Simulation summary

formula & space group & case & functional & remark & result & observed \\
\hline
Heusler TiCu2Al & - & +1.6% biaxial strain in the (001) plane & r²SCAN & - & volume 13.5 Å³/atom & unstrained TiCu2Al (Fm-3m): volume = 13.66 Å³/atom (diffraction) \\
tetragonal Hg4SSeTe2 & I-42m, no. 121 & +1.2% uniaxial strain along [110] & r²SCAN & - & energy relative to the unstrained cell 0.546 meV/atom; uniaxial stress, positive in tension 0.469 GPa & - \\
rhombohedral LaAuCu2 & R3m, no. 160 & - & SevenNet-0 (machine-learned potential) & - & lowest optical phonon at the zone centre (negative if imaginary) 77.81 cm⁻¹ & - \\
tetragonal YPd5Sn & P4/mmm, no. 123 & - & GGA-PBEsol & - & phonon-limited resistivity at 300 K 7.4 μΩ cm & - \\
trigonal TiPtS2Se2 & P-3m1, no. 164 & at 4.5 GPa & rVV10 & without LO-TO splitting & top optical phonon 336 cm-1 & - \\
tetragonal ScHfTaO6 & P42nm, no. 102 & +1.5% uniaxial strain along [100] & HSE & - & calculated smallest direct gap 5.153 eV & - \\
cubic TiAgCu4 & F-43m, no. 216 & - & vdW-DF & - & lowest optical phonon at the zone centre (negative if imaginary) 66.49 cm⁻¹ & - \\
monoclinic Al5N2SbP2 & Cm, no. 8 & - & r²SCAN & - & energy of formation -0.70 eV/atom & - \\
orthorhombic TaCuAl & Imma, no. 74 & - & r²SCAN & without LO-TO splitting & top optical phonon 517 cm-1 & - \\
MoB4 & P63/mmc & - & GGA-PBEsol & - & density of states within about 0.2 eV of the Fermi level 0.131 states/eV per atom; shear modulus (Hill average) 222.6 GPa; Young's modulus (Hill average) 532.6 GPa; elastic constant C11 535.6 GPa; elastic constant C12 127.2 GPa; elastic constant C13 110.7 GPa & - \\
L-Mg2NF & - & at 5 GPa & PET-OMat-S+D3(BJ) (machine-learned potential) & - & volume 10.4 Å³/atom & Mg2NF (I41/amd) at ambient pressure: volume = 11.00 Å³/atom (diffraction) \\
tetragonal TaTi2AlB & P4/mmm, no. 123 & - & HSE & - & volume 15.4 Å³/atom & - \\
CO2 & R-3c & at 2 GPa & rVV10 & - & volume 12.3 Å³/atom & CO2 (Pa-3) at ambient pressure: volume = 14.82 Å³/atom (150 K, diffraction) \\
orthorhombic CsBi2F7 & Cmmm, no. 65 & - & SOGGA & - & hole mass (harmonic mean over directions) 0.790 m_e; shear modulus (Hill average) 17.86 GPa; Young's modulus (Hill average) 47.91 GPa; Poisson's ratio (Hill average) 0.342; longitudinal speed of sound in a polycrystal 3.562 km/s & - \\
orthorhombic In4GaP3Bi2 & Imm2, no. 44 & - & AM05 & doubtful: it includes the strain energy of another functional's geometry & energy of formation -0.06 eV/atom & - \\
tetragonal Cu2VS4 & P-42m, no. 111 & +2.4% biaxial strain in the (001) plane & rVV10 & - & volume 21.6 Å³/atom & - \\